zinc-blende MnS: theory against experiment

Formation energy
- calculated, r²SCAN: -1.12 eV/atom
- calculated, PBE: -0.631 eV/atom
- calculated, LAK: -1.252 eV/atom
- calculated, rVV10: -0.634 eV/atom
- calculated, RPBE: -0.709 eV/atom
- calculated, r²SCAN+D4: -1.148 eV/atom
- calculated, PBE0: -1.226 eV/atom
- calculated, B3LYP: -1.3 eV/atom
- calculated, PBEsol: -0.509 eV/atom
- calculated, r²SCAN+rVV10: -1.103 eV/atom
- calculated, LDA: -0.372 eV/atom
- calculated, HSE06: -1.21 eV/atom
- calculated, r²SCANh: -1.246 eV/atom
- calculated, r²SCAN0: -1.371 eV/atom
- expt.: -47.6 kcal/mol, or -1.03 eV/atom (formation enthalpy, β, sphalerite, 298 K)

Lattice constant a
- calculated, optB86b-vdW: 5.434 Å
- calculated, revPBE: 5.553 Å
- calculated, PBE: 5.476 Å
- calculated, vdW-DF3-opt2: 5.415 Å
- calculated, HSE06: 5.616 Å
- calculated, r²SCAN+rVV10: 5.515 Å
- calculated, PBEsol: 5.351 Å
- calculated, r²SCAN: 5.541 Å
- calculated, PBE+U: 5.694 Å
- calculated, PBE0: 5.613 Å
- calculated, LAK: 5.631 Å
- calculated, rev-vdW-DF2: 5.432 Å
- calculated, LDA: 4.868 Å
- calculated, HSEsol: 5.551 Å
- expt.: 5.61 Å (zincblende, red form)
- expt.: 5.6 Å (sphalerite, 298 K)
- expt.: 5.59 Å (B3)

Volume
- calculated, vdW-DF3-opt2: 19.85 Å³/atom
- calculated, PBE0: 22.11 Å³/atom
- calculated, r²SCAN0: 22.26 Å³/atom
- calculated, PBE: 20.53 Å³/atom
- calculated, LDA: 14.42 Å³/atom
- calculated, PBEsol: 19.16 Å³/atom
- calculated, r²SCAN: 21.27 Å³/atom
- calculated, HSE06+D3: 21.1 Å³/atom
- calculated, BLYP: 21.74 Å³/atom
- calculated, vdW-DF2: 22.1 Å³/atom
- calculated, MS2: 21.08 Å³/atom
- calculated, HSE06: 22.14 Å³/atom
- calculated, rVV10: 20.49 Å³/atom
- calculated, r²SCANh: 21.77 Å³/atom
- expt.: 21.95 Å³/atom (diffraction)